DFT results

CaLa2Se4 (space group I-42d)
functional: r²SCAN
cell volume per atom: 26.6 Å³ per atom

ZrTaCu (space group #129)
functional: r²SCAN
cell volume per atom: 17.5 Å³ per atom

HfZr4N4 (space group #87)
functional: GGA-PBEsol
cell volume per atom: 13.1 Å³ per atom

HeCa16 (space group Im-3m), no spin
functional: r²SCAN
cell volume per atom: 41.5 Å³ per atom

Bi2Sn2Te5 (space group #164)
functional: vdW-DF-cx
cell volume per atom: 32.8 Å³ per atom

Zr15MnSi16 (space group #5)
functional: LDA
cell volume per atom: 16.7 Å³ per atom

Mn16O31Cl (space group #42)
functional: r2SCAN+U
cell volume per atom: 9.6 Å³ per atom

L12 NiPt3 (space group #221)
functional: r²SCAN
cell volume per atom: 14.3 Å³ per atom

TbAsO4 (space group I41/amd)
functional: r2SCAN+rVV10
cell volume per atom: 13.1 Å³ per atom
experiment: volume 13.24 Å³/atom (diffraction)

KFeF3 (space group Cmmm)
functional: r2SCAN+U
cell volume per atom: 14.0 Å³ per atom
experiment: KFeF3 (Pm-3m): volume 13.98 Å³/atom (diffraction)

CuNiCoS4 (space group Imma)
functional: r2SCAN+rVV10
cell volume per atom: 15.0 Å³ per atom

NdCu3S3 (space group #162)
functional: r²SCAN
cell volume per atom: 18.3 Å³ per atom

InTe3 (space group Cmcm)
functional: r2SCAN+rVV10
cell volume per atom: 30.8 Å³ per atom

Ag24RuSb7O32 (space group #1)
functional: r²SCAN
cell volume per atom: 13.9 Å³ per atom

Mg16ZrSn15O48 (space group #146)
functional: r2SCANh
cell volume per atom: 11.2 Å³ per atom

orthorhombic CoTe2
functional: r2SCAN+rVV10
cell volume per atom: 22.0 Å³ per atom
experiment: volume 21.60 Å³/atom (diffraction)